| compound | symmetry | system | method | result | lab value |
|---|---|---|---|---|---|
| WMo4 | R-3m | - | DFT-PBEsol | formation energy per atom 0.39 eV atom⁻¹ | - |
| ordered GaTe0.5Se0.5 | - | sheet, +3% equibiaxial in-plane strain | DFT-PBEsol | average nearest-neighbour interatomic distance 2.523 Å; thickness t measured between outermost atomic centres 4.779 Å; min. Se–1NN distance 2.550 Å; distance from selenium to the furthest atom in its first coordination sphere 2.550 Å | - |
| CSi3 | P3m1 | - | DFT-PBE | electronic density of states near the Fermi level (within about 0.2 eV) 0.215 states/eV per atom; average electron speed at the Fermi level 4.994 10⁵ m/s | - |
| delafossite AgInO2 | R-3m | - | PBE+D4 | calculated band gap 0.17 eV | band gap = 2.05 eV (3-layer polytype, powder, diffuse reflectance) |